Calculated properties

crystal; space group; system; theory; result; experimental value
rhombohedral Au3AgSn4; R3; +1% biaxial strain in the (0001) plane, other dimensions held; PBE; "density of states within about 0.2 eV of the Fermi energy 0.466 states/eV per atom; energy relative to the unstrained structure 2.047 meV/atom; ⟨σ∥⟩ (tension positive) 1.379 GPa"; -
orthorhombic BAl3Sb2As2; Amm2; -; r2SCAN+D3(BJ); "aggregate shear-wave velocity VS 3.204 km s⁻¹; Debye temperature (elastic) 371.6 K"; -
rhombohedral magnesium metastannate (MgSnO3); R3m; -; PBE; "density ρ 4.569 g/cm^3; average nearest-neighbor distance ⟨dNN⟩ 2.011 Å; a 5.714 Å; unit cell dimension c 7.365 Å; average of the 3 shortest interatomic distances from the Sn site 2.010 Å"; -
In2Al3As5; R3m; -; LDA; "a 4.100 Å; unit cell dimension c 50.31 Å; density ρ 4.660 g/cm^3; average nearest-neighbor distance ⟨dNN⟩ 2.483 Å"; -
tetragonal Na2MnZnF6; P4/mmm; -; PBE+U; highest spin magnetic moment among all atomic sites 4.650 μ_B; -
monoclinic Ir2PtNiSi4; Pm; -; LDA; density of states within about 0.2 eV of the Fermi energy 0.238 states/eV per atom; -
monoclinic TiSiN2O; Cc; -; LDA; volume 13.9 Å3/atom; -
monoclinic Fe4CoNi; Pm; -; PET-OMat-S (machine-learned potential); K0 171 GPa; -
orthorhombic Cs2LiVO4; Cmc21; -2% biaxial strain in the (001) plane; SevenNet-l3i5 (machine-learned potential); volume 19.4 Å3/atom; unstrained Cs2LiVO4 (Cmc21): volume = 19.02 Å³/atom (diffraction)
tetragonal CsSnCl2Br; P4/mmm; +3% biaxial strain in the (001) plane; r2SCAN; volume 38.2 Å3/atom; -
orthorhombic CsNbWO6; Imma; +3% biaxial strain in the (100) plane; r2SCAN; me* 0.82 m_0; -
monoclinic Ba2SrTi3O9; Cm; -; rSCAN; me* 0.92 m_0; -
rutile-type ruthenium dioxide; -; -; PBEsol; volume 10.3 Å3/atom; volume = 10.45 Å³/atom (diffraction)
trigonal ordered Sn0.875Si0.125; P3m1; +1.5% biaxial strain in the (0001) plane; LDA; "energy relative to the unstrained structure 4.816 meV/atom; ⟨σ∥⟩ (tension positive) 1.564 GPa"; -
ZrWO5; I4mm; -; TPSS; calculated Eg^dir 1.494 eV; -
orthorhombic Ga4NAs2Sb; Pmm2; -; r2SCAN; volume 20.8 Å3/atom; -